We ran r2SCAN on monoclinic Li₃Ge₂Si₄N₉ (space group Cm, no. 8) and found that its calculated E_gap is 4.40 eV. When rhombohedral NbSCl (space group R3m, no. 160) is calculated with r²SCAN+rVV10, the V/N is 19.4 A^3/atom. We ran r2SCAN on rhombohedral Ni₄Sn₃Sb₃As₆ (space group R3, no. 146) (treated as non-magnetic) and found that its V/N is 20.8 A^3/atom. When MnFeGe (space group Pnma) is calculated with r2SCAN, the maximum on-site magnetic moment is 3.37 μB, the magnetic polarization J is 1.58 T, the absolute spin polarisation at the Fermi level is 8 % and the FM stabilisation energy against the most favourable competing order is 100 meV per magnetic atom. We ran r2SCAN on K2Si4O9 (space group P63/m) and found that its calculated direct band gap is 5.88 eV. When trigonal Pb₃Mg₃HfO₆(SO₄)₂ (space group P321, no. 150) is calculated with DD-r²SCANH with spin-orbit coupling, the DD-r²SCANH direct–fundamental gap difference Eg,dir − Eg is 0.08 eV. When cubic RbLiSi₂ (space group Fd-3m, no. 227) is calculated with r2SCAN, the calculated E_gap is 1.24 eV. We ran HSE06 on orthorhombic CsBa₃PbBi (space group Pmc2₁, no. 26) and found that its calculated E_gap is 0.37 eV. When tetragonal Na₂Cd₂O₃ (space group I4₁md, no. 109) is calculated with PBE, the V/N is 16.0 A^3/atom. We ran PBE on cubic BaCl₂ (space group Fm-3m, no. 225) and found that its density ρ is 3.45 g/cm³, its energy above the lowest-energy combination of other phases is -2636 meV per atom and its E_coh is 4.22 eV per atom. When BaCl2 (Pnma) is measured, the density is 3.9 g/cm³ (298 K) and the cohesive energy is 1282 kJ/mol (298 K, standard enthalpy of atomisation). When monoclinic CsAgFeF₆ (space group C2/c, no. 15) is calculated with r²SCAN+U, the net magnetization is 0.00 μ_B/atom. When NbB4 (space group C2/m) is calculated with PBE, the formation energy per atom is -0.36 eV per atom. We ran r²SCAN linear response, mean field on monoclinic KAgFe₂Te₄ (space group P2, no. 3) and found that its mean-field T_N from linear-response exchange constants is 1454 K. When tetragonal LuBi₂O₄Cl (space group P4/mmm, no. 123) is calculated with r²SCAN+rVV10, the calculated direct band gap is 2.01 eV. We ran r2SCAN on Ca3B2O4F4 (space group C2) and found that its formation energy per atom is -3.50 eV per atom. When AgBr (space group P42/mmc) is calculated with HSE06, the calculated E_gap is 1.48 eV. As measured, AgBr (Fm-3m) has a band gap of 2.5 eV (powder, UV-vis diffuse reflectance). We ran r2SCAN on tetragonal Na₂MoO₄ (space group I-42d, no. 122) and found that its net magnetization is 0.00 μ_B/atom. When tetragonal CsAsTeO₆ (space group P4₁22, no. 91) is calculated with r2SCAN, the formation energy per atom is -1.37 eV per atom. When orthorhombic RuSiS (space group Pmn2₁, no. 31) is calculated with HSE06, the calculated E_gap is 1.29 eV. When rhombohedral MgGe(BO₃)₂ (space group R-3, no. 148) is calculated with PBE, the V/N is 9.0 A^3/atom. We ran r2SCAN on rhombohedral Mg₃V₂O₈ (space group R-3m, no. 166) and found that its formation energy per atom is -2.82 eV per atom. We ran r²SCAN+U on trigonal KFeO₂ (space group P3₂21, no. 154) and found that its calculated direct band gap is 3.39 eV. We ran PBE on tetragonal LiLaAl₂B₆ (space group I4/mmm, no. 139) and found that its net magnetization is 0.00 μ_B/atom. We ran r²SCAN+rVV10 on monoclinic PbV₂O₆ (space group C2/m, no. 12) and found that its V/N is 13.7 A^3/atom.